Calculated properties

With HSE06@PBE, we obtain for SnGeSi$_{2}$O$_{8}$ (P2/m) a calculated energy gap of 4.01 eV.

With DFT (PBEsol), we obtain for B2 LuAu (Pm-3m) (+3% biaxial strain in the (001) plane) an average Fermi velocity of 6.950 10⁵ m/s and an average in-plane normal stress (+ tensile, − compressive) of 4.009 GPa.

With r2SCAN meta-GGA, we obtain for Sr2N (R-3m) (-0.5% uniaxial strain along [0001]) an electronic density of states near the Fermi level (within about 0.2 eV) of 0.294 states/eV per atom, an average Fermi velocity of 5.082 10⁵ m/s, an energy difference ΔE with respect to the unstrained lattice of 0.119 meV per atom and a σ (uniaxial, tension positive) of -0.225 GPa.

With PET-OMAD-S (machine-learned potential), we obtain for Ga$_{2}$AlAs$_{3}$ (Imm2) ((001) biaxial strain, ε = +1.5%) an energy difference ΔE with respect to the unstrained lattice of 3.048 meV per atom and an average in-plane normal stress (+ tensile, − compressive) of 1.405 GPa.

Calculations on Al4Ge (R-3m) with MACE-MPA-0 (machine-learned potential) yield a lowest q = 0 optical phonon frequency ν$_{opt}$ (minus sign if imaginary) of -42.89 cm-1.

Calculations on Co$_{2}$PI (P$\bar{6}$m2) with vdW-DF-cx yield an atomic volume of 15.8 Å^3/atom.

Calculations on ordered Sn$_{0.25}$Si$_{0.25}$Ge$_{0.5}$ (Cm) (uniaxial strain ε = -1% along [100]) with DFT-LDA yield a lattice parameter a of 20.94 Å, a b-axis length of 4.084 Å, a length of lattice vector c of 7.086 Å, a mass density of 5.081 g/cm^3, a mean nearest-neighbor separation of 2.437 Å and a shortest Sn–neighbor distance in the first coordination shell of 2.566 Å.

Calculations on bismuth oxysulphide (I4/mmm) with GLLB-SC yield a hole conductivity effective mass (directional harmonic mean) of 0.770 m₀.

With rev-vdW-DF2, we obtain for NbReS$_{2}$Te$_{2}$ (Pmn2$_{1}$) ((001) biaxial strain, ε = +2.4%) a calculated energy gap of 0.00 eV.

Calculations on AlB2-type lutetium diboride ((0001) in-plane biaxial strain of -1.5%, no out-of-plane cell relaxation) with r2SCAN meta-GGA yield a mean nearest-neighbor separation of 2.097 Å, a shortest B–neighbor distance in the first coordination shell of 1.840 Å and a longest B bond length in the first coordination shell of 1.840 Å.

With DFT (PBEsol), we obtain for an isolated sheet of ordered GeS$_{0.5}$Se$_{1.5}$ an electronic density of states near the Fermi level (within about 0.2 eV) of 0.255 states/eV per atom.

With GFN1-xTB (tight binding), we obtain for TlTi5Se8 (C2/m) (remark: doubtful: it relaxed to a cell whose proportions differ from the given one's by over 8%) an atomic volume of 20.2 Å^3/atom. Experimentally, TlTi5Se8 (C2/m) has a volume of 21.22 Å³/atom (diffraction).

With GFN1-xTB (tight binding), we obtain for copper dichloride (Fm$\bar{3}$m) an electronic density of states near the Fermi level (within about 0.2 eV) of 2.672 states/eV per atom, an average Fermi velocity of 0.674 10⁵ m/s and a ΔE relative to P4/mmm of 113.0 meV per atom.

With DFT (PBEsol), we obtain for Ga$_{3}$V$_{3}$N$_{8}$ (P$\bar{6}$) (uniaxial strain ε = +3% along [0001]) an energy difference ΔE with respect to the unstrained lattice of 7.773 meV per atom and a σ (uniaxial, tension positive) of 6.599 GPa.

Calculations on Sb$_{4}$PO$_{4}$I (C2/m) with DFT-LDA yield an electronic density of states near the Fermi level (within about 0.2 eV) of 0.034 states/eV per atom.

With DFT (PBEsol), we obtain for Nb$_{3}$ZrO$_{8}$ (Cmmm) ((010) in-plane biaxial strain of +3.6%, no out-of-plane cell relaxation) an energy difference ΔE with respect to the unstrained lattice of 50.30 meV per atom and an average in-plane normal stress (+ tensile, − compressive) of 20.22 GPa.

With DFT (PBE), we obtain for dilithium peroxide (P4$_{2}$/mmc) an electronic density of states near the Fermi level (within about 0.2 eV) of 0.432 states/eV per atom.

With PET-OMAD-S (machine-learned potential), we obtain for Ti$_{4}$NbN$_{5}$ (R$\bar{3}$m) a bulk modulus B$_{0}$ of 280 GPa.

With DFT (PBEsol), we obtain for In2Ga2SeTe3 (Fmm2) an E$_{f}$ of -0.31 eV atom⁻¹.

Calculations on wurtzite boron monophosphide (P6$_{3}$mc) ((0001) biaxial strain, ε = +0.5%) with PET-OMat-S (machine-learned potential) yield an energy difference ΔE with respect to the unstrained lattice of 0.801 meV per atom and an average in-plane normal stress (+ tensile, − compressive) of 2.169 GPa.

With DFT (PBEsol), we obtain for BiRuFe$_{2}$O$_{6}$ (R3) ((0001) in-plane biaxial strain of +3%, no out-of-plane cell relaxation) a magnetic moment per atom of 0.10 Bohr magnetons per atom.

With mBJ, we obtain for potassium aurate(III) (Cmcm) a calculated energy gap of 2.74 eV.

With DFT (PBE), we obtain for Zn4Sn2SiGeN8 (P1) (-2% biaxial strain in the (001) plane) a lattice parameter a of 5.244 Å, a b-axis length of 5.545 Å, a length of lattice vector c of 6.698 Å, a mass density of 6.068 g/cm^3, a mean nearest-neighbor separation of 1.898 Å and a shortest Zn–neighbor distance in the first coordination shell of 2.019 Å.

With SCAN, we obtain for ordered CdS$_{0.5}$Se$_{0.5}$ (Cm) (remark: doubtful: it includes the strain energy of another functional's geometry) an E$_{f}$ of -0.73 eV atom⁻¹.

With optB88-vdW, we obtain for TiMoS4 (P-6m2) (at 6 GPa) an atomic volume of 17.1 Å^3/atom.

With DFT (PBEsol), we obtain for 3C-SiC (F-43m) (remark: doubtful: it includes the strain energy of another functional's geometry) a ΔE relative to P3m1 of -456.4 meV per atom.

Calculations on MnCoFe$_{2}$ (C2/m) (+3.38% [100]/[010] shear strain) with DFT (PBEsol) (remark: doubtful) yield an electronic density of states near the Fermi level (within about 0.2 eV) of 1.577 states/eV per atom, an average Fermi velocity of 2.473 10⁵ m/s, a spin polarisation near the Fermi level of 1.10 %, a largest atomic spin magnetic moment of 1.243 μ_B, an energy difference ΔE with respect to the unstrained lattice of 3.947 meV per atom and a shear stress σ$_{s}$ of 3.582 GPa.

Calculations on Mg3Ga2O5Cl2 (I4/mmm) with PBE+D3(BJ) yield a hole conductivity effective mass (directional harmonic mean) of 1.316 m₀.

Calculations on cubic tungstia (-3% [110] uniaxial strain, lateral dimensions fixed) with PET-OMAD-S (machine-learned potential) yield a lowest q = 0 optical phonon frequency ν$_{opt}$ (minus sign if imaginary) of -227.9 cm-1.

Calculations on Pt$_{3}$Cd$_{3}$Ge$_{2}$ (Pmm2) with DFT (PBEsol) yield an electronic density of states near the Fermi level (within about 0.2 eV) of 0.348 states/eV per atom.

Calculations on Mg$_{6}$S$_{4}$TeSe (R3) with MACE-MPA-0 (machine-learned potential) yield a bulk modulus B$_{0}$ of 46 GPa.

Calculations on Al4P3As (Pmm2) with vdW-DF-C09 (remark: doubtful: it includes the strain energy of another functional's geometry) yield a ΔE vs. Amm2 order of -0.726 meV per atom.